First-principles data

Calculations on Ba9Nb2(N3)N9 (space group P-1) with r2SCAN meta-GGA yield a formation enthalpy of -0.9 eV/atom.
Calculations on Rb3Pr3ZrS8 (space group R-3m) with r2SCAN+rVV10 yield a formation enthalpy of -2.0 eV/atom.
With r2SCAN+U, we obtain for Ra2Cu3O4Cl2 (space group I4/mmm) a formation enthalpy of -1.8 eV/atom.
With r2SCAN meta-GGA, we obtain for CaY2In2 (space group P4/mbm) a formation enthalpy of -0.5 eV/atom.
Calculations on NaAl2WO6 (space group C2/c) with r2SCAN+U yield a formation enthalpy of -2.7 eV/atom.
Calculations on Cs2Na2P2S6 (space group C2/m) with r2SCAN+rVV10 yield a formation enthalpy of -1.0 eV/atom.
With r2SCAN+rVV10, we obtain for Yb2MnSe4 (space group Fd-3m) a formation enthalpy of -1.6 eV/atom.
With r2SCAN meta-GGA, we obtain for YbAc2Mg (space group Fm-3m) a formation enthalpy of -0.1 eV/atom.
Calculations on Rb3Pr3P4S16 (space group P-1) with r2SCAN+rVV10 yield a formation enthalpy of -1.3 eV/atom.
Calculations on Ba3Sr3As4P2 (space group P-62m) with r2SCAN+rVV10 yield a formation enthalpy of -1.3 eV/atom.
Calculations on Ca2BiAs (space group P4/mmm) with r2SCAN+rVV10 yield a formation enthalpy of -1.0 eV/atom.
With r2SCAN meta-GGA, we obtain for BaCaGa4O8 (space group Imm2) a formation enthalpy of -2.5 eV/atom.
Calculations on V12Al3Sb (space group Pmmm) with r2SCAN meta-GGA yield a formation enthalpy of -0.2 eV/atom.
Calculations on Ti4SnN2Se (space group P-6m2) with r2SCAN meta-GGA yield a formation enthalpy of -1.4 eV/atom.
With r2SCAN meta-GGA, we obtain for La4Ag2Au3 (space group C2/m) a formation enthalpy of -0.6 eV/atom.
Experiment gives CdI2 (hexagonal) a formation enthalpy of -204.2 kJ/mol (298 K). With r2SCAN+rVV10, we obtain for 6H-cadmium(II) iodide (space group P-3m1) a formation enthalpy of -0.7 eV/atom.
Calculations on Rb2MgZn3F12 (space group R-3m) with r2SCAN meta-GGA yield a formation enthalpy of -2.6 eV/atom.
Calculations on Hg2SnBr6 (space group P-1) with r2SCAN+rVV10 yield a formation enthalpy of -0.6 eV/atom.
With r2SCAN meta-GGA, we obtain for Nb2Pd8Pt (space group C2/m) a formation enthalpy of -0.4 eV/atom.
Calculations on Sc3MgC4 (space group Immm) with r2SCAN meta-GGA yield a formation enthalpy of -0.5 eV/atom.
Measurements on PtO2 (phase not stated) find a formation enthalpy of -134 kJ/mol, or -0.464 eV/atom (298 K). Calculations on platinum(IV) oxide (PtO2) (space group R-3m) with r2SCAN+rVV10 yield a formation enthalpy of -0.6 eV/atom.
With r2SCAN+rVV10, we obtain for La3AgO (space group Pnma) a formation enthalpy of -1.3 eV/atom.
In experiments on YCu (Pm-3m), the formation enthalpy is -39 kJ/mol. With r2SCAN meta-GGA, we obtain for YCu (space group Pm-3m) a formation enthalpy of -0.2 eV/atom.
With r2SCAN+rVV10, we obtain for SrMg3I8 (space group R-3m) a formation enthalpy of -1.4 eV/atom.
With r2SCAN meta-GGA, we obtain for Y2ScGaO (space group P4/mmm) a formation enthalpy of -1.6 eV/atom.
Calculations on Rb3NpPu2Se6 (space group C2/m) with r2SCAN+rVV10 yield a formation enthalpy of -1.8 eV/atom.
Calculations on YPt4Ge12 (space group Im-3) with r2SCAN meta-GGA yield a formation enthalpy of -0.3 eV/atom.
Calculations on FeIr (space group C2/m) with r2SCAN meta-GGA yield a formation enthalpy of -0.1 eV/atom.
With r2SCAN meta-GGA, we obtain for Ca3Mg7Pt4 (space group C2/m) a formation enthalpy of -0.7 eV/atom.
Calculations on Ag3Zn (space group P4/mmm) with r2SCAN meta-GGA yield a formation enthalpy of 0.0 eV/atom.
With r2SCAN meta-GGA, we obtain for Ca3Cu7Ge4 (space group Imm2) a formation enthalpy of -0.3 eV/atom.
With r2SCAN meta-GGA, we obtain for Sr4Mg6F19 (space group I23) a formation enthalpy of -3.8 eV/atom.